Calculated properties

## MnWO4 [P2/c], +4.5% biaxial strain in the (100) plane
SevenNet-0 (machine-learned potential) results
volume: 12.7 Å³/atom
lab value: unstrained MnWO4 (P2/c): volume = 11.50 Å³/atom (diffraction)

## VCuI2F [P2/m]
PET-OMat-S (machine-learned potential) results
volume: 25.2 Å³/atom